Calculated properties

| formula | symmetry | system | lab value | theory | remark | polycrystalline longitudinal sound velocity [km/s] | isotropic aggregate VS [km/s] | Debye temperature (elastic) [K] |
|---|---|---|---|---|---|---|---|---|
| rock-salt PbSe | - | - | longitudinal speed of sound 3200 m/s (300 K, ultrasonic pulse-echo), transverse speed of sound 1750 m/s (300 K, ultrasonic pulse-echo), Debye temperature 138 K (cubic, single crystal) | PBEsol | - | 3.361 | 1.906 | 207.1 |
| zinc-blende SiGe | F-43m | - | - | optB88-vdW | - | 6.213 | 3.851 | 450.0 |
| SnS | P63/mmc | - | SnS (Pnma): longitudinal speed of sound 3715 m/s (ultrasonic pulse echo), transverse speed of sound 1701 m/s (ultrasonic pulse echo); SnS (phase not stated): Debye temperature 270 K (80 K) | r²SCAN+rVV10 | - | 4.023 | 2.107 | 241.8 |
| PtCu3 | Pm-3m | in the unit cell of PtNi3 | - | MACE-MPA-0 (machine-learned potential) | - | 4.877 | 2.331 | 338.9 |
| GaSb | - | in the unit cell of InSb | unstrained GaSb (zincblende, F-43m): Debye temperature 266 K (300 K) | RPBE+D3 | doubtful | 3.176 | 2.218 | 218.0 |
| HfPtSi | F-43m | - | - | MACE-MPA-0 (machine-learned potential) | - | 4.792 | 2.307 | 290.4 |
| Ge4Te3Se | Pm-3m | - | - | PBEsol | - | 4.327 | 2.673 | 301.2 |
| Ir | - | - | longitudinal speed of sound 5.38 km/s (298 K), transverse speed of sound 3050 m/s (fcc), Debye temperature 420 K (low-temperature value) | GFN1-xTB (tight binding) | - | 4.139 | 2.288 | 306.1 |
| B2 HfRu | - | - | - | MACE-MPA-0 (machine-learned potential) | - | 4.803 | 2.548 | 329.2 |
| BaSrZr2O6 | Fm-3m | - | - | SevenNet-0+D3(BJ) (machine-learned potential) | - | 7.072 | 4.010 | 539.8 |
| L12 NbRh3 | - | - | - | CHGNet 0.3.0 (machine-learned potential) | - | 5.213 | 2.109 | 288.7 |
| GaAlPSb | I-4m2 | - | - | PET-OMAD-S (machine-learned potential) | - | 5.015 | 2.794 | 320.1 |
| Ni4TiPbO8 | F-43m | - | - | MACE-MPA-0 (machine-learned potential) | not the ground state | 5.684 | 2.936 | 435.6 |
| Rb4MoS4 | P-43m | - | - | PET-OMat-S (machine-learned potential) | - | 2.728 | 1.544 | 157.1 |
| MnRuPtGa | F-43m | - | - | PET-OMat-S (machine-learned potential) | - | 4.859 | 2.533 | 348.5 |
| pyrite-type PtAs2 | - | - | Debye temperature 325 K (approximate) | MACE-MPA-0 (machine-learned potential) | - | 4.772 | 2.622 | 329.6 |
| purple plague (AuAl2) | Fm-3m | on the lattice of AuGa2 | unstrained AuAl2 (CaF2 type, Fm-3m): Debye temperature 297 K (calorimetric, from 1.4-4.2 K heat capacity, low-temperature calorimetry) | PET-MAD-S 1.6 (machine-learned potential) | - | 4.402 | 2.243 | 281.2 |
| In2Ga2P2SbAs | Cm | - | - | PET-MAD-S 1.6 (machine-learned potential) | - | 4.512 | 2.534 | 284.8 |
| KLaZr2O6 | Fm-3m | - | - | MACE-MPA-0 (machine-learned potential) | - | 7.277 | 4.024 | 547.0 |
| epsilon-FeSi | - | - | Debye temperature 690 K (from elastic constants, ultrasonic elastic constants) | PBEsol | - | 8.204 | 4.769 | 712.3 |
| 3C-SiC | F-43m | - | longitudinal speed of sound 11.2 km/s (cubic), Debye temperature 1200 K (3C, quoted as acoustic-phonon Debye temperature, approximate); SiC (phase not stated): transverse speed of sound 7.52 km/s (ceramic, 293 K, sintered) | PBE+D3 | - | 12.15 | 7.689 | 1152 |
| KMgF3 | Pm-3m | in the unit cell of KMnF3 | unstrained KMgF3 (cubic perovskite, Pm-3m): transverse speed of sound 3.934 km/s (293 K, Hill average of single-crystal elastic constants, ultrasonic pulse), Debye temperature 556.5 K (293 K, from elastic constants, from room-temperature elastic constants, Hill average, ultrasonic pulse); unstrained KMgF3 (perovskite, Pm-3m): longitudinal speed of sound 6.669 km/s (single crystal, 293 K, Hill average of single-crystal constants, ultrasonic pulse) | SevenNet-0 (machine-learned potential) | - | 5.213 | 3.236 | 426.0 |
| B2 ScRh | Pm-3m | - | Debye temperature 409 K (CsCl type, calorimetric, extrapolated to 0 K) | LDA | - | 5.583 | 2.724 | 364.1 |
| YNiBi | F-43m | in the unit cell of YPtBi | - | PET-OMat-S (machine-learned potential) | - | 3.422 | 2.128 | 237.0 |